{"compound": "La1 Lu2 O7 Ta1", "space_group": "Cmcm", "system": "under biaxial strain of +0.75% in the (001) plane", "method": "DFT-HSE06", "calculated energy gap [eV]": 5.11}
{"compound": "As2 Cu1 O6", "space_group": "P-1", "method": "CAM-B3LYP", "calculated energy gap [eV]": 7.16}
{"compound": "As2 Au2 Ba1 Pb1", "space_group": "P-3m1", "method": "DFT-r2SCAN", "calculated energy gap [eV]": 0.00}
{"compound": "Au4 Cu1 Ga2 Zn1", "space_group": "P4/mmm", "system": "same cell size and shape as Rh4CuZnGa2", "method": "DFT-HSE06", "calculated energy gap [eV]": 0.00}
{"compound": "Hf1 Pt2 Se6", "space_group": "C2/m", "method": "HSE06+D3(BJ)", "calculated energy gap [eV]": 1.04}
{"compound": "Ca1 Cd1 O6 Se1 Zn1", "space_group": "R3", "system": "same cell size and shape as CaZnCdTeO6", "method": "B3PW91", "remark": "doubtful: a control may not isolate what it is meant to, or may not be quite as described", "calculated energy gap [eV]": 3.17}
{"compound": "Ca3 La1 Rh4 Sn8", "space_group": "Cm", "system": "under 2 GPa pressure", "method": "DFT-PBEsol", "calculated energy gap [eV]": 0.00}
{"compound": "Hf2 Se7 Te1 Zr2", "space_group": "Cm", "method": "HSE12s", "calculated energy gap [eV]": 0.35}
{"compound": "CrB-type MnB", "system": "under biaxial strain of -1.6% in the (010) plane", "method": "DFT (LDA)", "calculated energy gap [eV]": 0.00, "experiment": "unstrained MnB (Pnma): band gap = 0 eV (a metal, no gap)"}
{"compound": "Ba2Al3FeO8", "space_group": "P3", "method": "DFT-HSE06", "calculated energy gap [eV]": 4.80}
{"compound": "monoclinic Gd2O3", "space_group": "C2/m", "method": "DFT-HSE06", "calculated energy gap [eV]": 5.16, "experiment": "optical gap = 5.1 eV (roughly, at an unstated temperature, by electron energy-loss spectroscopy, on a thinned polycrystal)"}
{"compound": "MnP-type VS", "method": "MGGAC", "calculated energy gap [eV]": 0.00}
{"compound": "Ba1 P2 Ta1", "space_group": "R-3m", "method": "DFT-r2SCAN", "calculated energy gap [eV]": 0.00}
{"compound": "Fe6Co2PtNi", "space_group": "P4mm", "method": "mBEEF", "calculated energy gap [eV]": 0.00}
{"compound": "C6H18F2N2Pd", "space_group": "C2/m", "method": "r2SCANh", "calculated energy gap [eV]": 3.69}
{"compound": "S1 Zn1", "space_group": "P6_3mc", "system": "under 2.5 GPa pressure", "method": "DFT-HSE06", "calculated energy gap [eV]": 3.47, "experiment": "S1 Zn1 (phase not stated) at ambient pressure: band gap = 3.8 eV (298 K)"}
{"compound": "Mg3 N4 W1", "space_group": "C2/m", "method": "DFT-HSE06", "calculated energy gap [eV]": 2.99}
{"compound": "Al1 La2 Mn1 O6", "space_group": "P4/mmm", "method": "DFT-r2SCAN", "calculated energy gap [eV]": 0.00}
{"compound": "Cd1 Mn3 O4", "space_group": "R-3m", "method": "DFT-HSE06", "calculated energy gap [eV]": 2.30}
{"compound": "Cu1 P1 S3", "space_group": "P4_2/mnm", "system": "under 4 GPa pressure", "method": "DFT-HSE06", "calculated energy gap [eV]": 2.21, "experiment": "Cu1 P1 S3 (P42/mnm) at ambient pressure: band gap = 2.2 eV (298 K, UV-vis diffuse reflectance)"}
{"compound": "Ag3 P1 Se4", "space_group": "Pmn2_1", "method": "DFT-HSE06", "remark": "doubtful: this method may have relaxed the cell to another structure than the given one", "calculated energy gap [eV]": 1.36}
{"compound": "Ba2Sr4N3H3", "space_group": "C2/m", "system": "+1% biaxial strain in the (010) plane", "method": "HSE03", "calculated energy gap [eV]": 2.41}
{"compound": "Ag1 Al1 Se2", "space_group": "Fdd2", "method": "DFT-r2SCAN", "calculated energy gap [eV]": 1.78, "experiment": "Ag1 Al1 Se2 (chalcopyrite, I-42d): band gap = 2.55 eV"}
{"compound": "ReSTe", "space_group": "F-43m", "system": "+3% uniaxial strain along [110]", "method": "DFT-HSE06", "calculated energy gap [eV]": 0.32}